## Sn$_{2}$CsCl$_{5}$ (I4/mcm, tetragonal)
PET-OMat-S (machine-learned potential) results
mean atomic volume: 33 Å3/atom
observed: volume = 30.91 Å³/atom (diffraction)

## t-Te, -1.5% axial strain in the [11-20] direction
DFT (PBEsol) results
mean atomic volume: 32 Å3/atom
observed: unstrained Te (P3121): volume = 34.00 Å³/atom (diffraction)

## tetragonal SnF$_{2}$, +4.5% axial strain in the [001] direction
PET-OMat-S (machine-learned potential) results
mean atomic volume: 20 Å3/atom
observed: unstrained SnF2 (P212121): volume = 18.11 Å³/atom (diffraction)

## MoTaSiN (R3m, rhombohedral), at p = 1.5 GPa
SCAN results
mean atomic volume: 13 Å3/atom

## rocksalt TaC
PET-OMat-S (machine-learned potential) results
mean atomic volume: 11 Å3/atom
observed: volume = 11.04 Å³/atom (diffraction)

## ordered PbS$_{0.875}$Se$_{0.125}$ (P2/m, monoclinic), (001) plane strained biaxially by +0.75%
DFT (PBEsol) results
mean atomic volume: 26 Å3/atom

## W3ZrGeSi7 (I4mm)
DFT (PBEsol) results
mean atomic volume: 14 Å3/atom

## Ti$_{2}$Mo$_{2}$Si$_{3}$Ge (Pm, monoclinic)
PET-OMAD-S (machine-learned potential) results
mean atomic volume: 15 Å3/atom